DFT results

At the rVV10 level, C₇H₈N₄Te in No. 4 ((010) plane strained biaxially by -2%) shows a cell volume per atom of 11 A^3/atom.

At the PBEsol level, BiAlO3 in R3c (on the lattice of BiFeO3) (remark: doubtful) shows a conduction-band effective mass of 0.42 m_e.

Measurements on C6H5ClN2 (P-1) find a volume of 12.61 Å³/atom (123 K, diffraction). According to r2SCAN+D3(BJ), C6H5ClN2 in P-1 has a cell volume per atom of 11 A^3/atom.

According to MACE-MPA-0 (machine-learned potential), InBi₂S₄ in No. 55 (remark: doubtful: it relaxed to a cell whose proportions differ from the given one's by over 8%) has a lowest Γ-point phonon frequency excluding acoustic modes (imaginary reported as negative) of 24.64 1/cm.

At the PBEsol level, CoPt7Si2 in I4/mmm shows a density of states within about 0.2 eV of the Fermi energy of 0.747 states/eV per atom, a spin polarisation of the electronic states near the Fermi level of -47.71 % and a largest local spin magnetic moment μ_spin of 2.092 μ_B.

According to SevenNet-l3i5 (machine-learned potential), Fe₃Pd₃Pt₂Ni₂ in No. 6 ([100], [010] shear strain component = +3.6%) has a total energy per atom referenced to zero strain of 2.937 meV atom⁻¹ and a σ_shear of 1.874 GPa.

At the GW (G₀W₀@r2SCAN) level, Li₈SnGeO₈ in No. 38 shows a calculated smallest valence-to-conduction band gap at the same k-point of 6.071 eV.

At the BEEF-vdW level, Ni3CuO in Pm-3m shows a cell volume per atom of 11 A^3/atom.

At the SevenNet-0 (machine-learned potential) level, Nb₃GaC₂ in No. 194 shows a bulk modulus B of 188 GPa.

According to HSE06, In₂SnGeGa₂Se₆ in No. 38 (+2.25% biaxial strain in (001), no Poisson relaxation) has a calculated bandgap energy of 0.0 eV.

At the SCAN level, BaScAl2O6 in R-3 (remark: doubtful: it includes the strain energy of another functional's geometry) shows a ΔEf of -3.2 eV atom⁻¹.

Experimentally, Li3N (P6/mmm) has a formation enthalpy of -164.6 kJ/mol (298 K). According to RPA@r2SCAN, lithium nitride (Li₃N) in No. 221 has a ΔEf of -0.4 eV atom⁻¹.

At the r2SCAN-L level, C₆H₉N₃S₂ in No. 4 ((001) plane strained biaxially by -1.2%) (remark: doubtful) shows a mh* (harmonic average over directions) of 8.589 m_e.

At the HSE06 level, La3B2C2N2 in C2/m (remark: doubtful: it includes the strain energy of another functional's geometry) shows a ΔEf of -0.9 eV atom⁻¹.

According to r2SCAN, Al₄N₂AsSb in No. 156 (at a pressure of 10 GPa) has a density of states within about 0.2 eV of the Fermi energy of 0.239 states/eV per atom.

According to MACE-MPA-0 (machine-learned potential), Ag₂CuAl₄ in No. 160 has a ΔEf of -0.1 eV atom⁻¹.